crystal & symmetry & case & method & remark & result & observed \\
\hline
Ca$_{2}$Si$_{2}$P$_{3}$Br$_{3}$ & Cm & - & PET-OMat-S (machine-learned potential) & - & average volume per atom 26.4 Å^3/atom & - \\
Ga$_{2}$Al$_{2}$PN$_{3}$ & Fmm2 & - & revTPSS & doubtful: it includes the strain energy of another functional's geometry & energy relative to the composition-weighted average of GaAlP$_{2}$ and GaAlN$_{2}$ in their P-4m2 forms 168.3 meV atom⁻¹ & - \\
(11-20)-oriented InGaAl2P4 surface & P3m1 & 5.9 Å slab & PBEsol & - & surface formation energy 0.81 J m-2 & - \\
HfTi$_{2}$Si$_{3}$C$_{6}$ & P31m & neutral Hf on the Ti site (Hf$_{\mathrm{Ti}}$), 36-atom cell, chemical potentials of the pure elements & PBEsol & doubtful: it includes the strain energy of another functional's geometry & energy of formation 0.41 eV & - \\
SiGe & Cm & Si-site In (In$_{\mathrm{Si}}$) (site 4 of 5), 1 out of 15 & PET-OMAD-S (machine-learned potential) & - & ΔE$_{sub}$ 0.84 eV & - \\
Si4GeC3 & P-43m & - & PBE & - & ω$_{max}$(Γ) of the simulation cell 639.6 cm⁻¹; energy relative to the composition-weighted average of SiGe and SiC in their F-43m forms 403.1 meV atom⁻¹ & - \\
Al$_{3}$InGaAs$_{5}$ (aluminum indium gallium arsenide) & Pm & - & PBEsol & - & electron effective mass m* 0.07 m₀ & - \\
CaPd2Ge2 & I4/mmm & (100) surface, 6.5 Å film & LDA & - & vacuum work function 4.24 eV & - \\
Pt$_{2}$S$_{2}$SeTe & P3m1 & - & LDA & doubtful: it includes the strain energy of another functional's geometry & formation energy per atom -0.43 eV atom⁻¹ & - \\
TiMo$_{3}$CN$_{3}$ & P3m1 & Mo-site W (W$_{\mathrm{Mo}}$) (site 1 of 3), 8.33% W-doped & r2SCAN & - & density of states within about 0.4 eV of the Fermi energy 0.471 states/eV per atom & - \\
Hf$_{2}$Ta$_{3}$C$_{5}$ (hafnium tantalum carbide) & Immm & - & PBE & - & density of states within about 0.4 eV of the Fermi energy 0.264 states/eV per atom & - \\
Al3Ag & Pm-3m & (111) surface, 4.7 Å film & RPBE & doubtful & density of states within about 0.2 eV of the Fermi energy 0.677 states/eV per atom & - \\
Ti$_{2}$NbVO$_{8}$ (titanium niobium vanadium oxide) & C222 & - & PBEsol & - & net spin moment 0.16 μB per atom & - \\
SrCaOsH$_{6}$ (strontium calcium osmium hydride) & F-43m & (110) surface plane, 5.2-Å-thick slab & HSE06@PBE & - & calculated minimum direct band gap 3.158 eV & - \\
InAl$_{2}$N$_{3}$ (indium aluminum nitride) & P2$_{1}$ & In-site Sn (Sn$_{\mathrm{In}}$), 1 out of 4 & r2SCAN & doubtful & total spin moment m$_{s}$ of the cell 0.125 μB; largest on-site spin moment 0.023 μB & - \\
Sc2TiSiO7 & Cm & (010) surface, 4.3 Å film & WC & - & IP 5.30 eV & - \\
beta-Si3N4 & P63/m & - & r2SCAN & doubtful: it includes the strain energy of another functional's geometry & formation energy per atom -1.33 eV atom⁻¹ & formation enthalpy -828 kJ/mol (powder, 298.15 K, fluorine combustion calorimetry) \\
γ-lithium metaborate & - & (110) surface plane, 7.4-Å-thick slab & PBE & - & calculated minimum direct band gap 5.690 eV & bulk LiBO2 (P21/c): optical gap 7.56 eV (vacuum-UV transmission cutoff) \\
Al$_{2}$GaPAs$_{2}$ & Imm2 & (100) surface plane, 4.0-Å-thick slab & HSE06@PBE & - & IP 5.97 eV & - \\
Cs$_{2}$AgInBr$_{6}$ (cesium silver indium bromide) & I4/mmm & neutral Cs vacancy defect (Vac$_{\mathrm{Cs}}$), cell size N$_{atoms}$ = 30 & PBE & - & average outward relaxation of the first-neighbor shell around the defect 0.073 angstrom; maximum host-atom displacement 0.129 angstrom & - \\
Y$_{4}$PN$_{3}$ & Pm-3m & - & PET-OMat-S (machine-learned potential) & - & formation energy per atom -1.47 eV atom⁻¹ & - \\
hexagonal germania & - & - & r2SCAN & - & calculated minimum direct band gap 3.746 eV & band gap 6.6 eV (hexagonal, quartz type) \\
MgInAlO$_{4}$ (magnesium indium aluminum oxide) & R3m & neutral O vacancy defect (Vac$_{\mathrm{O}}$) (next to 3 Al), 28-atom cell, chemical potentials of the pure elements & LDA & doubtful: it includes the strain energy of another functional's geometry & energy of formation 6.67 eV & - \\
Ge$_{7}$Si & Pmn2$_{1}$ & neutral Si on the Ge site (Si$_{\mathrm{Ge}}$) (site 5 of 7), cell size N$_{atoms}$ = 32 & PBEsol & - & average outward relaxation of the first-neighbor shell around the defect -0.036 angstrom; maximum host-atom displacement 0.045 angstrom & - \\